Within GGA-PBE, Ti2GeSi3 (space group C222) (remark: doubtful: the average over energy may be far from the value at the Fermi level itself, and can even change the other way) is found to have a density of states N(E) averaged over approximately E_F ± 0.4 eV of 0.365 states/eV per atom. Within PET-OMat-S (machine-learned potential), In2GaN3 (space group P3m1, trigonal) (-3% (0001) biaxial strain) is found to have a V/N of 14 A^3/atom. Ti2NbVSi4 (space group Pmmm, orthorhombic) (-3% (001) biaxial strain) was studied in GGA-PBEsol, where its V/N equals 14 A^3/atom. B2 TaRu was studied in GGA-PBEsol, where its cell length a equals 3.140 Å, its volumetric mass density equals 15.13 g/cc and its average nearest-neighbor distance equals 2.719 Å. Measurements on it find a = 3.187 Å (diffraction). Measurements on TaRu (L1_0, P4/mmm) find a density of 14.83 g/cm³. Cd2ZnS3 (space group Imm2, orthorhombic) was studied in SevenNet-0+D3(BJ) (machine-learned potential), where its formation energy equals -0.7 eV per atom. Within MACE-MPA-0 (machine-learned potential), TiNi2Au (space group Fm-3m, cubic) (remark: doubtful: the cell is unstable against strain in DFT) is found to have an elastic tensor component C11 of 145.0 GPa, an elastic tensor component C12 of 178.5 GPa and an elastic tensor component C44 of 66.84 GPa. KNaSbNbO6 (space group F-43m, cubic) (+3% (110) biaxial strain) was studied in GW (G₀W₀@PBE), where its calculated band gap equals 3.2 eV. Within GGA-PBE, In5Sb3As2 (space group I-4m2) (-1.5% biaxial strain in the (001) plane) is found to have a cell length a of 4.516 Å, a cell length c of 32.58 Å, a volumetric mass density of 5.445 g/cc, an average nearest-neighbor distance of 2.761 Å, a d_min(Sb–first shell) of 2.834 Å and a maximum distance from Sb to its first-shell neighbors of 2.836 Å. In2GaAlO6 (space group P-6m2, hexagonal) was studied in r²SCAN, where its effective mass of electrons equals 0.26 m0. Within PET-OMat-S (machine-learned potential), VNiSi (space group F-43m, cubic) is found to have a longitudinal wave velocity of the polycrystalline aggregate of 6.752 km/s, a polycrystalline transverse sound velocity of 3.600 km/s and a Debye temperature from elastic wave velocities of 501.3 K. orthorhombic PdSe2 (space group Pbca) was studied in vdW-DF-cx, where its V/N equals 20 A^3/atom. Experiment gives it a volume of 21.20 Å³/atom (diffraction). ScVAs2Cl2 (space group Pm, monoclinic) was studied in GGA-PBE (remark: doubtful: it includes the strain energy of another functional's geometry), where its formation energy equals -0.9 eV per atom. Within MACE-MPA-0 (machine-learned potential), monoclinic nickel diphosphide is found to have a V/N of 15 A^3/atom. Experiment gives it a volume of 14.59 Å³/atom (diffraction). La2InPbSi2 (space group Imm2) was studied in GGA-PBEsol, where its density of states N(E) averaged over approximately E_F ± 0.2 eV equals 0.462 states/eV per atom. AlB2N2P (space group P3m1, trigonal) was studied in GGA-PBE, where its lowest zone-centre optic mode frequency (negative when imaginary) equals 203.5 cm-1. Within MACE-MPA-0 (machine-learned potential), Li3Co2NbO6 (space group C2/m, monoclinic) is found to have a bulk modulus K of 108 GPa.